Simulation summary

- FeNi (No. 221): GGA-PBEsol volume per atom 11 Å³/atom; vs measured: FeNi (P4/mmm): volume = 11.49 Å³/atom (diffraction)
- ordered In0.5GaAl0.5O3 (No. 146), R3 site ordering, fraction of unlike pairs = 100%: MACE-MPA-0 (machine-learned potential) volume per atom 10 Å³/atom